Simulation summary

TaWV2C4 (P3m1, trigonal) by PET-OMat-S (machine-learned potential) -> bulk modulus B 316 GPa
CaMg3C6 (Pm) by hybrid DFT (HSE06) (remark: doubtful: it includes the strain energy of another functional's geometry) -> formation energy referenced to the Pnnm phases of Mg2C3 and Ca2C3 25.67 meV atom⁻¹
Zr3SnH (Pm-3m, cubic) by BEEF-vdW (remark: without LO-TO splitting) -> ω_max(Γ) 908 cm⁻¹
IrSn (Cmcm, orthorhombic) by DFT (PBEsol) -> atomic volume 19.2 Å3/atom; vs measured: IrSn (P63/mmc): volume = 19.05 Å³/atom (diffraction)
ordered GaAs0.2Sb0.8 (Cm, monoclinic) by HISS+SOC -> electron effective mass m* 0.05 m_0
LiLu2NbO6 (R3, rhombohedral) by DFT (r2SCAN) (remark: doubtful) -> harmonic average of the effective mass of holes over crystal directions 2.222 m_0
ordered Ga0.4Al0.6N (R3m, rhombohedral) by MACE-MPA-0 (machine-learned potential) (remark: without LO-TO splitting) -> ω_max(Γ) 817 cm⁻¹
FeAsS4 (C2/m, monoclinic) by r2SCAN+rVV10+SOC (remark: not the ground state) -> net magnetization 0.17 μ_B/atom
AsGaO2S (P4mm, tetragonal) by rVV10 -> lowest optical phonon frequency at Γ (imaginary shown as negative) -177.8 cm⁻¹
In2ZrF6 (C2/m), -2% uniaxial strain along [100] by hybrid DFT (HSE06) -> theoretical Eg 3.44 eV
AsF4 (P1, triclinic), at 4.5 GPa by r2SCAN+D3(BJ) (remark: without LO-TO splitting) -> ω_max(Γ) 759 cm⁻¹
MgZn4STe4 (I-4, tetragonal) by DFT (r2SCAN) -> lowest optical phonon frequency at Γ (imaginary shown as negative) 64.77 cm⁻¹, direction-averaged optical dielectric constant 6.864, long-wavelength index of refraction (isotropic average) 2.620, birefringence Δn (ne − no) -0.009
InGaAlSb3 (Cc) by DFT (r2SCAN) -> atomic volume 31.0 Å3/atom
B2 MnPd by mBEEF (remark: not the ground state) -> electronic DOS in a window of about ±0.2 eV centered on the Fermi energy 0.520 states/eV per atom, spin polarisation near the Fermi level -40.62 %, maximum spin magnetic moment on a single atom 4.227 μ_B; vs measured: MnPd (P4/mmm): ordered moment = 4.4 μB (for Mn, neutron diffraction)
ordered Mg0.5Zn0.5Se (P-4m2, tetragonal), at 4 GPa by DFT (r2SCAN) -> volume strain εV -5.848 %
B2AsP (Cm) by DFT (PBEsol) -> ΔEf -0.22 eV per atom
Cs4Br2IClF4 (Amm2) by DFT (LDA) -> electron effective mass m* 1.50 m_0
AuPd4 (I4/mmm, tetragonal) by DFT (PBEsol) -> atomic volume 15.1 Å3/atom
BeCd2S2Se (Imm2, orthorhombic) by DFT (r2SCAN) (remark: without LO-TO splitting) -> ω_max(Γ) 503 cm⁻¹
HfW (Fd-3m, cubic) by DFT (r2SCAN) -> D_calc 16.59 g/cm3, mean nearest-neighbor separation 2.866 Å, a-axis length 6.620 Å, mean Hf-site bond distance (CN = 8) 2.866 Å
Mg2ScPd3 (P4/mmm, tetragonal), uniaxially strained by -1.5% along [110] by DFT (r2SCAN) (remark: without LO-TO splitting) -> ω_max(Γ) 301 cm⁻¹
W3Zn2CdAl6 (Fmmm) by PET-OMat-S (machine-learned potential) -> isotropic aggregate VS 3.459 km/s, Debye temperature from elastic wave velocities 456.2 K
Hf2InC (R-3m) by DFT (PBEsol) -> ΔEf -0.75 eV per atom
Rb2CaMgAs2 (P-4m2, tetragonal) by PET-OMat-S (machine-learned potential) -> lowest optical phonon frequency at Γ (imaginary shown as negative) 58.65 cm⁻¹, average κL at room temperature 1.157 W m⁻¹ K⁻¹, κ_lat ⊥ c at room temperature 1.370 W m⁻¹ K⁻¹, lattice thermal conductivity parallel to c (300 K) 0.733 W m⁻¹ K⁻¹, directionally averaged lattice thermal conductivity at room temperature without isotope scattering 1.166 W m⁻¹ K⁻¹